Calculated properties

Compound; Space group; System; Functional; Remark; Result; measured
TiTaCoAl3; Amm2; +2.25% biaxial strain in the (010) plane; r2SCAN; -; "lattice parameter a 4.036 Å; unit cell dimension b 3.601 Å; lattice constant c 12.41 Å; volumetric mass density 6.787 g/cm3; avg. NN distance r_NN 2.635 Å; minimum first-shell coordination distance d_min of Ta 2.731 Å"; -
PdPt3; Pm-3m; +2.4% shear strain between [110] and [001]; PBE; -; "avg. NN distance r_NN 2.775 Å; minimum first-shell coordination distance d_min of Pt 2.775 Å; distance from platinum to the furthest atom in its first coordination sphere 2.822 Å"; -
PbGe₅; I4̄m2, #119; -; r2SCAN; -; ΔH_f 0.13 eV/atom; -
ordered ZnS₀.₆Te₀.₄; I4/mmm, #139; -; PET-OMat-S (machine-learned potential); -; ΔH_f -0.33 eV/atom; -
Al₃GaSc₂N₆; P1̄, #2; -; PET-OMAD-S (machine-learned potential); -; "v_t (polycrystal) 5.825 km/s; Debye temperature Θ_D from the average sound velocity 903.2 K"; -
titanium nitride; P6₃/mmc, #194; -; PBE; doubtful: it includes the strain energy of another functional's geometry; ΔH_f -1.41 eV/atom; TiN (Fm-3m): formation enthalpy = -338.1 kJ/mol (298 K)
ordered Zr₀.₂₅Ti₀.₇₅Si; Pmm2, #25; -; PBE; doubtful: it includes the strain energy of another functional's geometry; ΔH_f -0.50 eV/atom; -
MoZr₃N₄; Cmmm, #65; -; PET-OMat-S (machine-learned potential); without LO-TO splitting; top zone-centre optical mode 530 cm^-1; -